When LaPdH3 (No. 221) is calculated with phonons alone in r2SCAN, at 300 K, the mean free path of conduction electrons at 300 K with the r2SCAN meta-GGA is 6.5 nm.

We ran DFT-r2SCAN on CeSi2 (No. 141) (remark: the magnetic order is undecided) and found that its magnetic moment per atom is 0.3 μ_B/atom.

When Na2SrO2 (No. 164) is calculated with DFT-HSE06, the calculated minimum direct band gap is 4.34 eV.

When Lu4PtTe4 (P-43m) is calculated with r2SCAN+rVV10, the calculated density is 9.61 g/cm³, the energy relative to competing phases is 320 meV/atom, the energy of cohesion is 4.99 eV/atom and the D(EF) is 0.44 per eV per atom.

We ran PBEsol, Reuss's bound at 300 K on Zr5CSb3 (P63/mcm) and found that its Reuss-averaged bulk modulus at 300 K (PBEsol) is 122 GPa.

When In2Se3 (R3m) is calculated with HSE06+D3, the calculated band gap Eg is 1.4 eV. In experiments on it, the band gap is 1.25 eV (alpha (3R), rhombohedral layered, 300 K, scanning tunnelling spectroscopy).

We ran PBEsol with the coupling to phonons on BaOs2P2 (No. 139) and found that its γ is 5.76 mJ/(mol K²).

We ran DFT-r2SCAN on LiHg4 (No. 229) and found that its average volume per atom is 25 Å³ per atom.

When Ac4Ge3 (No. 220) is calculated with DFT-r2SCAN, the magnetic moment per atom is 0.0 μ_B/atom.

When Li2Hg (No. 191) is calculated with DFT-r2SCAN, the heat of formation is -0.3 eV/atom.

When ScOF (Pmn21) is calculated with GW (G0W0@r2SCAN), the calculated band gap Eg is 7.6 eV.

We ran r2SCANh on AgCrSe2 (No. 160) and found that its r2SCANh band gap is 1.32 eV and its ΔEg (smallest vertical gap minus band gap, r²SCANh) is 0.61 eV. In the lab, it shows a band gap of 0.5 eV (ordered layered phase, single crystal, optical conductivity from reflectivity).

When RbK2LuV2O8 (No. 164) is calculated with DFT-r2SCAN, the effective mass of electrons is 1.82 m_0.

We ran r2SCAN+rVV10 on Ba2ZnI2Cl4 (I4/mmm) and found that its calculated density is 4.44 g/cm³ and its energy of cohesion is 3.68 eV/atom.

We ran DFT-r2SCAN on LaYO2Se (P3m1) (remark: without LO-TO splitting) and found that its highest-frequency Γ mode without LO–TO splitting is 427 1/cm.

We ran DFT-r2SCAN on Ag2CdGeS4 (No. 31) and found that its average volume per atom is 23 Å³ per atom.